Ni2TlS2(100) (#139), 7.4 Å slab by DFT-PBEsol → computed band gap 0.00 eV; vs experimental value: bulk Ni2TlS2 (I4/mmm): band gap = 0 eV (a metal, no gap)
zirconium sulfocarbide MAX phase(11-20), 8.5 Å slab by DFT-PBEsol → computed band gap 0.00 eV; vs experimental value: bulk Zr2CS (211 MAX phase, hexagonal, P63/mmc): band gap = 0 eV (metallic, no gap)
NaAgO(110) (#216), 5.9 Å slab by DFT-PBE → computed band gap 0.41 eV
VPBr (#156), free-standing 2D crystal, 2-layer stack by DFT (LDA) → computed band gap 0.00 eV
Al2NP(11-20) (#156), 6.9 Å slab by DFT-HSE06 → computed band gap 2.42 eV
ordered Al0.75Ga0.25P (#215) by GW (G0W0@PBE) → computed band gap 2.23 eV
Be2Mg3O5 (#44) by LAK → computed band gap 5.11 eV
KInSe2 (#122) by DFT-PBE → computed band gap 1.41 eV; vs experimental value: KInSe2 (C2/c): optical gap = 2.71 eV (at an unstated temperature, from a Tauc plot of absorption, on a film)
lithium metathiogermanate (#9) by DFT-PBEsol → computed band gap 2.29 eV
Sc2GaN3(10-10) (#164), 5.4 Å slab by GLLB-SC → computed band gap 3.80 eV
YScAlN3 (P3m1) by DFT-HSE06 → computed band gap 1.32 eV
Au3In, thin film exposing the (100) face, approximately 7 Å thick, with Cd on the outermost Au sites by DFT (LDA) → computed band gap 0.00 eV
MgAl2, (0001) film, about 7 Å thick ({111} on the underlying cubic axes), with In for the outermost Al by LDA+SOC → computed band gap 0.00 eV
Cs2ZrI6 (Fm-3m) by DFT-PBE → computed band gap 1.66 eV
Al2Cd(100) (#139), 9.1 Å slab by DFT-PBEsol → computed band gap 0.00 eV
scheelite-type LuVO4 (I41/a), (001) surface, 11.0 Å film by vdW-DF2 → computed band gap 2.53 eV; vs experimental value: bulk LuVO4 (I41/amd): band gap = 3.76 eV (optical absorption)